crystal & symmetry & case & experiment & theory & remark & result \\
\hline
VS & P-6m2 & - & - & hybrid DFT (HSE06) & - & near-Fermi-level density of states (DOS, window half-width ≈ 0.4 eV) 0.539 states/eV per atom \\
TiV$_{2}$Mn & Immm, No. 71 & - & - & LDA (VWN) & - & near-Fermi-level density of states (DOS, window half-width ≈ 0.4 eV) 1.049 states/eV per atom \\
Mg$_{2}$Y$_{6}$Ga$_{3}$Si & I4mm, No. 107 & -2.4% biaxial strain in the (001) plane & - & rev-vdW-DF2 & - & near-Fermi-level density of states (DOS, window half-width ≈ 0.4 eV) 0.686 states/eV per atom \\
Mo5WPt2 & C2/m & - & - & HSEsol & - & near-Fermi-level density of states (DOS, window half-width ≈ 0.4 eV) 0.615 states/eV per atom; Mo$_{3}$Pt–W$_{3}$Pt mixing energy (P2/m endmembers as reference) -1.311 meV/atom \\
CoPt$_{2}$ & C2/m, No. 12 & - & - & WC & - & near-Fermi-level density of states (DOS, window half-width ≈ 0.4 eV) 1.168 states/eV per atom; DOS spin polarization near E$_{F}$ -32.60 %; maximum atom-resolved spin moment 1.927 μB \\
RhPtO2 & R-3m & - & - & DFT (PBEsol) & - & near-Fermi-level density of states (DOS, window half-width ≈ 0.4 eV) 0.221 states/eV per atom; highest phonon frequency at q = 0 for the cell used in the calculation 682.5 cm^-1 \\
Ge2MnTe4 & C2/m & - & - & hybrid DFT (HSE06) & - & near-Fermi-level density of states (DOS, window half-width ≈ 0.4 eV) 0.303 states/eV per atom; DOS spin polarization near E$_{F}$ 5.02 %; maximum atom-resolved spin moment 4.428 μB \\
Mg6Ti2NbPb3 & C2/m & - & - & DFT (PBEsol) & - & near-Fermi-level density of states (DOS, window half-width ≈ 0.4 eV) 0.710 states/eV per atom; Voigt–Reuss–Hill shear modulus 44.89 GPa; Young's modulus E in the Hill approximation 111.2 GPa; highest phonon frequency at q = 0 for the cell used in the calculation 293.2 cm^-1; Mg$_{2}$TiPb–Mg$_{2}$NbPb mixing energy (P4/mmm endmembers as reference) -1.569 meV/atom; isotropic Poisson ratio (VRH) 0.238 \\
Sc$_{2}$CuRh$_{3}$Si$_{4}$ & C222, No. 21 & - & - & hybrid DFT (HSE06) & - & near-Fermi-level density of states (DOS, window half-width ≈ 0.4 eV) 0.319 states/eV per atom; highest phonon frequency at q = 0 for the cell used in the calculation 515.4 cm^-1; ScRh$_{2}$Si$_{2}$–ScCu$_{2}$Si$_{2}$ mixing energy (I4/mmm endmembers as reference) 25.59 meV/atom \\
Cu$_{3}$Nb$_{2}$O$_{8}$ & P$\bar{1}$, No. 2 & - & ordered moment 0.69 μB (triclinic, polar helicoidal magnetic phase, powder, for Cu, 1.6 K) & rVV10 & not the ground state & near-Fermi-level density of states (DOS, window half-width ≈ 0.4 eV) 0.349 states/eV per atom; DOS spin polarization near E$_{F}$ -16.41 %; maximum atom-resolved spin moment 0.523 μB \\
TiNiPd$_{2}$ & P4/mmm, No. 123 & - & - & HISS & - & near-Fermi-level density of states (DOS, window half-width ≈ 0.4 eV) 0.452 states/eV per atom; TiNi$_{3}$–TiPd$_{3}$ mixing energy (Pm$\bar{3}$m endmembers as reference) 43.31 meV/atom \\
Zn$_{2}$Pb$_{2}$BiAsSb$_{2}$ & P1, No. 1 & - & - & DFT (PBEsol) & - & near-Fermi-level density of states (DOS, window half-width ≈ 0.4 eV) 0.222 states/eV per atom; Voigt–Reuss–Hill shear modulus 17.12 GPa; Young's modulus E in the Hill approximation 45.33 GPa; highest phonon frequency at q = 0 for the cell used in the calculation 230.0 cm^-1; ZnPbAsSb–ZnPbBiSb mixing energy (Cc endmembers as reference) 3.089 meV/atom; isotropic Poisson ratio (VRH) 0.324 \\
TaVAu$_{10}$ & Imm2, No. 44 & - & - & DFT (PBEsol) & not the ground state & near-Fermi-level density of states (DOS, window half-width ≈ 0.4 eV) 0.557 states/eV per atom; DOS spin polarization near E$_{F}$ 17.11 %; Voigt–Reuss–Hill shear modulus 49.55 GPa; Young's modulus E in the Hill approximation 136.1 GPa; highest phonon frequency at q = 0 for the cell used in the calculation 193.5 cm^-1; maximum atom-resolved spin moment 1.737 μB \\
FeIr$_{3}$ & P4/mmm, No. 123 & - & - & OFR2 & - & near-Fermi-level density of states (DOS, window half-width ≈ 0.4 eV) 1.023 states/eV per atom; maximum atom-resolved spin moment 2.711 μB \\
Sn3SiGe4 & P-43m & - & - & r2SCAN+SOC & - & near-Fermi-level density of states (DOS, window half-width ≈ 0.4 eV) 0.038 states/eV per atom; SiGe–SnGe mixing energy (F$\bar{4}$3m endmembers as reference) 32.87 meV/atom \\
ZrTa3Si4Te4 & I4mm & - & - & DFT (LDA) & - & near-Fermi-level density of states (DOS, window half-width ≈ 0.4 eV) 0.397 states/eV per atom \\
PtPd$_{2}$Zn & Pmmm, No. 47 & on the lattice of PtPd2Al & - & r2SCAN+SOC & - & near-Fermi-level density of states (DOS, window half-width ≈ 0.4 eV) 0.790 states/eV per atom \\
B2 CoHf & - & - & - & WC & - & near-Fermi-level density of states (DOS, window half-width ≈ 0.4 eV) 0.920 states/eV per atom; DOS spin polarization near E$_{F}$ -1.74 %; maximum atom-resolved spin moment 0.915 μB \\
La6ZnCd3 & Amm2 & - & - & r2SCAN+SOC & - & near-Fermi-level density of states (DOS, window half-width ≈ 0.4 eV) 1.086 states/eV per atom; La$_{3}$Zn$_{2}$–La$_{3}$Cd$_{2}$ mixing energy (I4/mmm endmembers as reference) 9.172 meV/atom \\
YAl & Pm$\bar{3}$m, No. 221 & - & - & DFT (r2SCAN) & - & near-Fermi-level density of states (DOS, window half-width ≈ 0.4 eV) 0.390 states/eV per atom; Voigt–Reuss–Hill shear modulus 39.29 GPa; Young's modulus E in the Hill approximation 98.43 GPa; c$_{11}$ 87.22 GPa; c$_{12}$ 55.86 GPa; c$_{44}$ 71.37 GPa \\
CrAl$_{2}$ScN & P4/mmm, No. 123 & on the lattice of CrFe2ScN & - & DFT (LDA) & - & near-Fermi-level density of states (DOS, window half-width ≈ 0.4 eV) 0.643 states/eV per atom; maximum atom-resolved spin moment 0.001 μB \\
Ag$_{10}$InSn & C2/m, No. 12 & - & - & DFT (r2SCAN) & - & near-Fermi-level density of states (DOS, window half-width ≈ 0.4 eV) 0.264 states/eV per atom; highest phonon frequency at q = 0 for the cell used in the calculation 158.4 cm^-1; Ag$_{5}$Sn–Ag$_{5}$In mixing energy (Cmmm endmembers as reference) 0.080 meV/atom \\
BaMgAl$_{2}$Ga & F222, No. 22 & - & - & OFR2 & - & near-Fermi-level density of states (DOS, window half-width ≈ 0.4 eV) 0.362 states/eV per atom; BaMgGa$_{3}$–BaMgAl$_{3}$ mixing energy (I$\bar{4}$m2 endmembers as reference) 31.58 meV/atom \\
Rh$_{8}$CuAu & P4/m, No. 83 & - & - & rMS-RPBEl & - & near-Fermi-level density of states (DOS, window half-width ≈ 0.4 eV) 1.292 states/eV per atom \\